Q: What does SCAN+rVV10 give for D019 Fe3Sn [P63/mmc] (+1.2% biaxial strain in the (0001) plane)?
A: The volume is 14.1 Å3/atom.
In the lab, unstrained Fe3Sn (P63/mmc) shows a volume of 13.98 Å³/atom (diffraction).

Task: estimate the HSE result for triclinic Nb$_4$N$_4$SO$_3$ [No. 1] (remark: doubtful).
Answer: m$_e$* 0.80 m0

Task: estimate the HSE result for orthorhombic BaCa$_3$Sn$_2$Bi$_2$ [No. 69] (remark: doubtful: the cell and its end members may not have kept one structure).
Answer: energy of mixing ΔE$_{mix}$ (reference states: Ca$_2$SnBi and Ba$_2$SnBi, both in space group P4/mmm) 46.50 meV atom⁻¹

Q: What does r²SCAN give for BaSnS2 [P21/m]?
A: The hole effective mass (harmonic mean over directions) is 0.838 m0, the modulus of rigidity (Hill average) is 14.91 GPa, the VRH Young's modulus is 39.18 GPa, the isotropic Poisson ratio (VRH) is 0.314 and the polycrystalline longitudinal sound velocity is 3.495 km s⁻¹.

Task: estimate the DD-r²SCANH result for Hf3Zr2SSe9 [P3m1].
Answer: theoretical minimum direct band gap 1.891 eV

Task: estimate the LDA result for monoclinic In$_2$Te [No. 12] (under biaxial strain of -4.5% in the (001) plane, other dimensions fixed) (remark: doubtful).
Answer: strain energy 46.66 meV atom⁻¹ and mean in-plane normal stress in the tension-positive convention -5.800 GPa

Task: estimate the r²SCAN result for orthorhombic ZrNi$_3$ [No. 69].
Answer: cell length a 5.247 angstrom, b 5.246 angstrom, c 7.489 angstrom, crystal density 8.613 g/cm^3, mean NN distance 2.623 angstrom and avg. distance from Zr to its 12 NNs 2.631 angstrom
As measured, ZrNi3 (P63/mmc) has a density of 8.3 g/cm³.

Task: estimate the GGA-PBEsol result for tetragonal Ga$_2$AlN$_3$ [No. 119] (-1.6% axial strain in the [110] direction) (remark: without LO-TO splitting).
Answer: ω$_{max}$(Γ) 740 cm-1